compound & space group & system & measured & theory & remark & result \\
\hline
As1 Au1 Pd5 & P4/mmm & - & - & SevenNet-0 (machine-learned potential) & without LO-TO splitting & highest phonon wavenumber at q = 0 (without LO–TO splitting) 188 cm^-1 \\
Al1 Ga3 In1 N5 & R3m & -0.8% (0001) biaxial strain & - & HISS & - & calculated band gap 2.8 eV \\
Cu4 Sb1 Sn1 & R$\bar{3}$m & - & - & HSE06 & doubtful: the cells may differ in a second way, such as a distortion that only some of them made, so their differences needn't come from the stated change & D(E) averaged from about 0.2 eV below to about 0.2 eV above E$_F$ 0.239 states/eV per atom \\
Al4 Ir1 Pd2 & Cmmm & - & - & PET-OMat-S (machine-learned potential) & - & lowest optical-branch frequency at the BZ center (negative for an imaginary mode) 106.4 cm^-1 \\
In2 Mg1 Sc3 & P4/mmm & - & - & r2SCAN & - & calculated band gap 0.0 eV \\
Mg2 Ti3 & R$\bar{3}$m & -2.4% biaxial (0001) strain at constant perpendicular cell length & - & r2SCAN+D3(BJ) & - & magnetic moment 0.4 μ_B/atom \\
α-gallia & - & uniaxial strain ∥ [1$\bar{1}$00]: +4.5%, transverse dimensions constant & unstrained Ga2O3 (α, corundum, R-3c): band gap 5.1 eV & HSE06 & - & calculated band gap 4.0 eV \\
Pd3 Ta1 & Fmmm & - & - & HSE06 & - & calculated band gap 0.0 eV \\
Cu2 S1 Te3 V1 & Cm & - & - & HSE06+D3(BJ) & - & heat of formation -0.2 eV per atom \\
Ba2 Se1 Sr2 Te7 Ti2 & P1 & - & - & r2SCANh & - & calculated band gap 1.7 eV \\
CaReBr5Cl & P1 & on the lattice of CaMnBr5Cl & - & r2SCANh & - & maximum atom-resolved spin moment 2.121 Bohr magnetons \\
bridgmanite (magnesium metasilicate) & Pnma & - & MgSiO3 (R-3): highest zone-centre phonon 802 cm⁻¹ (powder, 293 K, Raman spectroscopy) & r2SCAN & without LO-TO splitting & highest phonon wavenumber at q = 0 (without LO–TO splitting) 862 cm^-1 \\
TlCu2InCl6 & R-3 & at 2 GPa & - & HSE06 & - & a 6.807 angstrom; lattice parameter c 19.28 angstrom; ρ 4.243 g/cm^3; average distance from each atom to its closest neighbor 2.353 angstrom; minimum distance from Tl to its nearest neighbors 3.106 angstrom; longest Tl bond length in the first coordination shell 3.106 angstrom \\
BaZn2Pb3S6 & C2/m & - & - & RS-DDH & - & calculated minimum direct band gap 1.544 eV \\
Hg5 S1 Se3 Te1 & R3m & - & - & LDA & - & heat of formation -0.2 eV per atom \\
Ag1 Cu2 Zn1 & P4/mmm & - & - & HSE06 & - & average volume per atom 14 Å³/atom \\